Simulation summary

Within GGA-PBEsol, In₂NSb in No. 115 (remark: without LO-TO splitting) is found to have an ω_max(Γ) of 397 1/cm.

fluorite-type SrCl₂ was studied in DFT-LDA, where its bulk elastic modulus equals 44 GPa. When it is measured, the bulk modulus is 36.81 GPa (fluorite, single crystal, 298 K, adiabatic, Hill average from single-crystal elastic constants, Brillouin scattering).

hexagonal graphite (C) ((0001)-plane biaxial strain: +2.4%) was studied in rev-vdW-DF2, where its lattice constant a equals 2.524 angstrom, its unit cell dimension c equals 6.607 angstrom, its density equals 2.188 g/cm^3, its nearest-neighbor distance averaged over all atoms equals 1.457 angstrom, its minimum first-shell coordination distance d_min of C equals 1.457 angstrom and its longest C–neighbour distance in the first coordination sphere equals 1.457 angstrom. In experiments on unstrained C (graphite, P63/mmc), a = 2.456, c = 6.706 Å. In experiments on unstrained C (lonsdaleite, P63/mmc), the density is 3.51 g/cm³.

Na3LiO2 in Pn-3m was studied in GGA-PBEsol (remark: doubtful), where its hole eff. mass (directional harmonic avg.) equals 1.410 mₑ.

CsCl-type MgPd in Pm-3m was studied in r²SCAN, where its DOS within ~0.2 eV of EF equals 0.428 states/eV per atom, its average vF equals 8.359 10⁵ m/s, its Drude plasma energy ħω_p averaged over directions equals 7.814 eV and its ρ0λ averaged over transport directions equals 8.080 10⁻¹⁶ Ω m².

V₂TiB₆ in No. 166 was studied in DFT-LDA, where its bulk elastic modulus equals 301 GPa.

Within PET-OMAD-S (machine-learned potential), B₂AlN₃ in No. 156 is found to have a G_Hill of 194.5 GPa, a VRH-averaged elastic modulus E of 474.5 GPa, a single-crystal elastic constant C11 of 552.4 GPa, a single-crystal elastic constant C12 of 161.6 GPa, a single-crystal elastic constant C13 of 90.13 GPa and a single-crystal elastic constant C33 of 762.6 GPa.

K4BeP2 in R-3m was studied in PBE0@PBE, where its theoretical minimum direct band gap equals 2.612 eV.

marcasite-type FeSe2 in Pnnm (at 4 GPa) was studied in PET-OMat-S (machine-learned potential), where its orientation-averaged phonon thermal conductivity at 300 K equals 32.67 W/m·K and its average κL at 300 K (isotopically pure) equals 39.30 W/m·K. When FeSe2 (Pnnm) at ambient pressure is measured, the thermal conductivity is 7.96 W/(m K) (polycrystal, 99.7% dense, 300 K, less the electrons' part, laser flash).

BAs in No. 42 was studied in HSE, where its theoretical E_gap equals 0.38 eV. Experimentally, BAs (cubic (zinc blende), F-43m) has a band gap of 1.82 eV (single crystal, 300 K, UV-visible absorption).

PdSr₂O₃ in No. 71 was studied in r2SCAN+rVV10 (remark: doubtful: it includes the strain energy of another functional's geometry), where its formation energy per atom equals -2.37 eV/atom.

Within GGA-PBEsol, B11 ZrAg in P4/nmm is found to have a Debye temperature from elastic constants of 310.1 K.